Compound & Symmetry & System & Theory & Computed band-gap energy [eV] & observed \\
\hline
sanmartinite (zinc tungstate) & - & (001)-oriented surface, d$_{slab}$ = 4.9 Å & optB88-vdW & 3.94 & - \\
HfTi$_{2}$ & - & (100) surface slab, t$_{film}$ ≈ 7 Å, surface ∥ parent {111}_cubic, outermost Ti → Nb & r2SCAN meta-GGA & 0.00 & - \\
(11$\bar{2}$0) Ga$_{2}$AlN$_{3}$ surface & P3m1 & d$_{slab}$ = 7.9 Å & DFT-LDA & 1.79 & Ga2AlN3 (alloy, P63mc): band gap = 4.09 eV (film, photoluminescence peak) \\
(010) ordered K$_{0.8}$Na$_{0.2}$Cl surface & Immm & d$_{slab}$ = 9.2 Å & HSE06@PBE & 6.19 & - \\
(100) TaWSi$_{4}$ surface & C2/m & d$_{slab}$ = 16.0 Å & DFT (PBE) & 0.00 & - \\
BiSb$_{3}$Se$_{3}$Te$_{3}$ & Pm & 2D sheet, layer count 1 & PBE+D3(BJ) & 0.67 & - \\
LiBeAs & P4/nmm & - & DFT (PBE) & 1.01 & - \\
NiMoP2 & P63/mmc & (11-20) surface, 6.6 Å film & DFT (PBEsol) & 0.00 & - \\
(110) chalcopyrite copper gallium diselenide surface & - & d$_{slab}$ = 8.0 Å & DFT-LDA & 0.94 & bulk CuGaSe2 (chalcopyrite, I-42d): band gap = 1.73 eV (low temperature) \\
Cu$_{3}$SbSe$_{4}$ & Fmm2 & - & DFT (PBEsol) & 0.00 & Cu3SbSe4 (I-42m): band gap = 0.3 eV \\
SrH2 & Fm-3m & (111) surface, 10.2 Å film & PBE+D4 & 1.61 & - \\
ordered W$_{0.5}$Mo$_{0.5}$O$_{3}$ & Pmn2$_{1}$ & 2D sheet, 2 layers thick & r2SCAN meta-GGA & 1.58 & - \\
InAlN2 & Pna21 & (010) surface, 6.6 Å film & DFT (PBEsol) & 1.29 & Al0.5In0.5N (alloy, wurtzite, P63mc): optical gap = 2.56 eV (film, sputtered on sapphire, degenerate n-type 10^20-10^21 cm-3, Burstein-Moss shifted) \\
ordered Al$_{0.25}$In$_{0.75}$N & Pm$\bar{3}$m & - & r2SCAN+D3(BJ) & 1.13 & - \\
(100) marcasite-type osmium diantimonide surface & - & d$_{slab}$ = 8.9 Å & DFT (PBEsol) & 0.00 & bulk OsSb2 (Pnnm): optical gap = 0.21 eV (at 298 K, by diffuse reflectance) \\
ordered Sn$_{0.375}$Si$_{0.625}$ & Pm & - & HSE06 hybrid DFT & 0.73 & - \\
Hf$_{2}$TiS$_{6}$ & C2/m & 2D sheet, layer count 1 & rSCAN & 0.86 & - \\
(11$\bar{2}$0) AgGaNBr surface & R3m & d$_{slab}$ = 5.0 Å & HSE06 hybrid DFT & 1.69 & - \\
Ga2SeS & R3m & - & revPBE+D3(BJ)+SOC & 1.24 & - \\
Bi$_{2}$As$_{2}$S$_{3}$Te$_{3}$ & - & 2D sheet & DFT (PBE) & 0.47 & - \\
(10$\bar{1}$0) MoNbAs$_{2}$ surface & P$\bar{3}$m1 & d$_{slab}$ = 14.4 Å & RPBE & 0.00 & - \\
(100) zirconium monogermanide surface & Pnma & d$_{slab}$ = 14.2 Å & DFT-LDA & 0.00 & bulk ZrGe (Pnma): band gap = 0 eV (metallic, no gap) \\
Sn$_{2}$GeSe$_{6}$ & P$\bar{3}$1m & 2D sheet, layer count 1 & r2SCAN+rVV10 & 0.79 & - \\
In2GaAlP4 & Cm & (010) surface, 10.0 Å film & DFT-LDA & 1.34 & bulk Al0.25Ga0.25In0.5P (alloy, F-43m): band gap = 2.25 eV (disordered alloy, at direct-indirect crossover composition) \\
AlOF & Pmmn & sheet, 3 layers & PBE0@PBE & 8.11 & - \\
Fe2Co2PtNi & P4/mmm & - & DFT (PBEsol) & 0.00 & - \\
(11$\bar{2}$0) IGZO surface & R3m & d$_{slab}$ = 6.6 Å & PBE+D3(BJ) & 1.63 & bulk InGaZnO4 (R-3m): band gap = 3.5 eV (single crystal) \\
(11$\bar{2}$0) ordered Mg$_{0.5}$Zn$_{0.5}$Se surface & P3m1 & d$_{slab}$ = 6.1 Å & AM05 & 2.69 & - \\
(100) MgCdHg$_{3}$S$_{5}$ surface & Imm2 & d$_{slab}$ = 4.1 Å & DFT (PBEsol) & 1.55 & - \\
(11$\bar{2}$0) GaAlNP surface & P3m1 & d$_{slab}$ = 5.2 Å & HSE06 hybrid DFT & 2.16 & - \\
ordered In$_{0.5}$Ga$_{0.5}$Se & R3m & 2D sheet, layer count 1 & PBE0@PBE & 3.05 & - \\
CsRbTeSe$_{4}$ & Cm & - & GW (G0W0@PBEsol) & 1.62 & - \\